With r²SCAN, we obtain for Li1 Mo1 O4 Rb1 (#9) a volume of 18.4 Å³ per atom.
Calculations on Na1 Se4 Tb3 (#221) with r²SCAN+rVV10 yield a volume of 23.9 Å³ per atom.
Experiment gives Be1 K1 O4 P1 (Pna21) a volume of 12.51 Å³/atom (diffraction). With r²SCAN, we obtain for Be1 K1 O4 P1 (#33) a volume of 12.5 Å³ per atom.
Calculations on As6 Ga17 O42 P1 (#1) with r²SCANh yield a volume of 11.5 Å³ per atom.